When Ra4SnI4 (space group C2/m) is calculated with r2SCAN+rVV10, the theoretical direct band gap is 0.69 eV and the theoretical band gap including spin-orbit coupling is 0.62 eV.
We ran HSE06 on Rb2ZnCl2F2 (space group I4/mmm) and found that its theoretical direct band gap is 6.01 eV and its theoretical band gap including spin-orbit coupling is 5.90 eV.
We ran r²SCAN on PbMgHg2F8 (space group P2/m) and found that its theoretical direct band gap is 3.48 eV and its theoretical band gap including spin-orbit coupling is 2.76 eV.
When KReO4 (space group I41/a) is calculated with HSE06, the theoretical direct band gap is 5.67 eV, the theoretical band gap including spin-orbit coupling is 5.63 eV and the theoretical E_g^dir (with SOC) is 5.63 eV.
We ran HSE06 on Ba3Th2PuN6 (space group C2/m) and found that its theoretical direct band gap is 0.77 eV.
When TlPdInF6 (space group C2) is calculated with HSE06, the theoretical direct band gap is 3.51 eV, the theoretical band gap including spin-orbit coupling is 3.44 eV and the theoretical E_g^dir (with SOC) is 3.47 eV.
When Na2CoTe2F (space group P-3m1) is calculated with HSE06, the theoretical direct band gap is 1.16 eV and the theoretical band gap including spin-orbit coupling is 0.00 eV.
We ran r2SCAN+rVV10 on C7H7N5S (space group C2/c) and found that its theoretical direct band gap is 2.44 eV.
When Rb2Na4Co2O5 (space group P42/mnm) is calculated with HSE06, the theoretical direct band gap is 3.22 eV.
When Sm3WO6(BO3) (space group P63) is calculated with HSE06 (remark: 4f levels left out), the theoretical direct band gap is 4.94 eV, the theoretical band gap including spin-orbit coupling is 4.83 eV and the theoretical E_g^dir (with SOC) is 4.87 eV.
When Pb2SnCl8 (space group C2/m) is calculated with HSE06, the theoretical direct band gap is 3.45 eV, the theoretical band gap including spin-orbit coupling is 3.32 eV and the theoretical E_g^dir (with SOC) is 3.32 eV.
We ran HSE06 on Rb3Tm3NpS8 (space group R-3m) (remark: 4f levels left out) and found that its theoretical direct band gap is 2.98 eV.
When C6H16Br4N2Pb (space group P21/c) is calculated with HSE06, the theoretical direct band gap is 3.31 eV, the theoretical band gap including spin-orbit coupling is 2.55 eV and the theoretical E_g^dir (with SOC) is 2.55 eV.
When CsCuTc2O8 (space group P-3) is calculated with HSE06, the theoretical direct band gap is 1.95 eV and the theoretical band gap including spin-orbit coupling is 1.83 eV.
When K2UPuSe4 (space group P2/m) is calculated with HSE06, the theoretical direct band gap is 0.90 eV.
When C13H11CuN3O2S (space group P-1) is calculated with HSE06, the theoretical direct band gap is 3.43 eV.
When NaAgF6 (space group R-3) is calculated with r²SCAN, the theoretical direct band gap is 2.08 eV.
When TlAlTe2 (space group I4/mcm) is calculated with HSE06, the theoretical direct band gap is 1.01 eV, the theoretical band gap including spin-orbit coupling is 0.80 eV and the theoretical E_g^dir (with SOC) is 0.82 eV.
When La6IrO12 (space group R-3) is calculated with HSE06, the theoretical direct band gap is 2.34 eV.
We ran HSE06 on Li2SrBe4O6 (space group P4/ncc) and found that its theoretical direct band gap is 7.28 eV and its theoretical band gap including spin-orbit coupling is 7.25 eV.
When NbON (space group P21/m) is calculated with HSE06, the theoretical direct band gap is 2.66 eV and the theoretical band gap including spin-orbit coupling is 2.44 eV. When NbON (P21/c) is measured, the optical gap is 2.1 eV (at an unstated temperature, on a film) and the band gap is 2.1 eV (film).
We ran HSE06 on BaPd2O4 (space group I41/a) and found that its theoretical direct band gap is 0.56 eV.
When BiVO4 (space group Cmcm) is calculated with HSE06, the theoretical direct band gap is 3.39 eV, the theoretical band gap including spin-orbit coupling is 2.89 eV and the theoretical E_g^dir (with SOC) is 2.93 eV.
When CdRu2O6 (space group P-31m) is calculated with HSE06, the theoretical direct band gap is 1.86 eV.